PBE0+D3(BJ) predicts that rhombohedral Ge1 Hf1 O6 Sc2 (space group R-3, #148) (under 3 GPa) has a calculated smallest direct gap of 4.745 eV.
DFT (PBE) gives hexagonal Ga2 Mg1 O6 Si1 (space group P-6m2, #187) (under 1.5 GPa) a calculated smallest direct gap of 0.746 eV.
r2SCAN meta-GGA gives YSc3AlN5 (space group Imm2) (+1.2% biaxial strain in the (010) plane) a calculated smallest direct gap of 1.090 eV.
Experimentally, unstrained SnS1.25Se0.75 (alloy, P-3m1) has an optical gap of 1.71 eV (300 K, piezoreflectance). LDA (VWN) gives trigonal S5 Se3 Sn4 (space group P3m1, #156) (+3% (0001) biaxial strain) a calculated smallest direct gap of 0.414 eV.
In experiments on CdCl2 (R-3m), the band gap is 6.4 eV (single crystal, near-normal-incidence reflectance). GW (G₀W₀@PBE) predicts that trigonal CdCl2 (cadmium dichloride) (space group P-3m1, #164) has a calculated smallest direct gap of 5.501 eV.
HSE06@PBE predicts that monoclinic Ge2 N4 Si1 (space group Pm, #6) has a calculated smallest direct gap of 4.425 eV.
vdW-DF-C09 predicts that tetragonal O8 Sc2 Ta1 V1 (space group I-4, #82) (-3% (001) biaxial strain) has a calculated smallest direct gap of 2.615 eV.
PBE+D3(BJ) predicts that rhombohedral As1 Bi1 Cl1 Cu1 (space group R3m, #160) (under 2 GPa) has a calculated smallest direct gap of 0.824 eV.
HSE06@PBE predicts that orthorhombic Ge1 Hf2 O8 Sn1 (space group Immm, #71) (under 7.5 GPa) has a calculated smallest direct gap of 4.033 eV.
Measurements on Al0.75Ga0.25N (alloy, wurtzite, P63mc) find a band gap of 5.25 eV (film, 300 K, deep-UV photoluminescence). DFT-LDA predicts that GaAl3N4 (space group Pm) has a calculated smallest direct gap of 3.380 eV.
HSE06 hybrid DFT gives orthorhombic N3 Sc2 Y1 (space group Cmcm, #63) (-1.5% [010] uniaxial strain) a calculated smallest direct gap of 1.542 eV.
HSE03 predicts that trigonal C6 Si5 Sn1 (space group P3m1, #156) has a calculated smallest direct gap of 3.120 eV.
DFT (PBE) gives GePb2O6 (space group C222) a calculated smallest direct gap of 0.676 eV.
Experiment gives ZrO2 (monoclinic, P21/c) a smallest direct gap of 5.3 eV (electron energy loss spectroscopy). HSE06@PBE predicts that cubic zirconium(IV) oxide (space group Fm-3m, #225) has a calculated smallest direct gap of 5.651 eV.
HSE06@PBE predicts that hexagonal Ca1 O2 Sr1 (space group P-6m2, #187) has a calculated smallest direct gap of 5.008 eV.
PBE0@PBE gives rhombohedral Ge1 Si1 (space group R-3m, #166) ((11-20) biaxial strain, ε_∥ = -1.5%, ε_⊥ = 0) a calculated smallest direct gap of 2.107 eV.
HSE03 gives rhombohedral Ga1 N4 Sc1 Y2 (space group R3m, #160) a calculated smallest direct gap of 2.208 eV.
In experiments on MgO (Fm-3m), the band gap is 7.8 eV (magnesia). rSCAN predicts that MgO (space group Fm-3m) has a calculated smallest direct gap of 5.868 eV.
PBE+D3(BJ) predicts that cubic RbH (rubidium hydride) (space group Fm-3m, #225) (constrained to the KH lattice) has a calculated smallest direct gap of 2.701 eV.
In experiments on PbSnO3 (Fd-3m), the band gap is 2.8 eV (powder, UV-vis diffuse reflectance). HSE06@PBE predicts that cubic perovskite lead metastannate (space group Pm-3m, #221) has a calculated smallest direct gap of 4.386 eV.
DFT (PBE) gives delafossite YCuO2 (space group R-3m, #166) (+1% strain along [0001], no Poisson relaxation) a calculated smallest direct gap of 2.720 eV.
As measured, BN (hexagonal (layered), P63/mmc) has a smallest direct gap of 6.42 eV (film, 300 K, photocurrent excitation spectroscopy). DFT (PBEsol) predicts that cubic BN (boron nitride) (space group F-43m, #216) (+3% (111) biaxial strain) has a calculated smallest direct gap of 8.184 eV.
HSE06@PBE gives monoclinic Na2CO3 (disodium carbonate) (space group C2/m, #12) (+2.4% (100) biaxial strain) a calculated smallest direct gap of 5.559 eV.
HSE06@PBE predicts that YSiGeNbS8 (space group I-4m2) has a calculated smallest direct gap of 1.891 eV.
In the lab, unstrained Cd4SiS6 (monoclinic, Cc) shows a band gap of 2.75 eV. HSE06@PBE gives Cd4SiS6 (space group Cc) (+1.5% shear strain between [010] and [001]) a calculated smallest direct gap of 2.517 eV.
Experiment gives unstrained AgCuS (room-temperature orthorhombic (beta), Cmc21) a band gap of 0.9 eV (optical diffuse reflectance). DFT-LDA gives orthorhombic AgCuS (copper silver sulfide) (space group Cmcm, #63) ((010) biaxial strain, ε_∥ = -3.6%, ε_⊥ = 0) (remark: doubtful: it relaxed to a cell whose proportions differ from the given one's by over 8%) a calculated smallest direct gap of 0.667 eV.
GW (G₀W₀@PBEsol) predicts that NaAlTe2 (space group I4/mcm) (+4.5% uniaxial strain along [100], other dimensions held) has a calculated smallest direct gap of 2.246 eV.
HSEsol gives a 2D sheet of Sb4 Sc2 Te9 a calculated smallest direct gap of 1.275 eV.
HSE06@PBE gives rhombohedral Bi1 Li2 Nb1 O6 (space group R-3, #148) (+0.5% (0001) biaxial strain) a calculated smallest direct gap of 2.928 eV.
DFT (PBEsol) predicts that a sheet of AsSbSTe2 (+3% biaxial strain in its plane) has a calculated smallest direct gap of 0.876 eV.
GW (G₀W₀@PBEsol) predicts that trigonal Ge5 Si3 (space group P3m1, #156) (under 4 GPa) has a calculated smallest direct gap of 0.921 eV.
DFT (PBE) gives trigonal Lu1 O3 Y1 (space group P3m1, #156) ((0001) biaxial strain, ε_∥ = +2%, ε_⊥ = 0) a calculated smallest direct gap of 3.888 eV.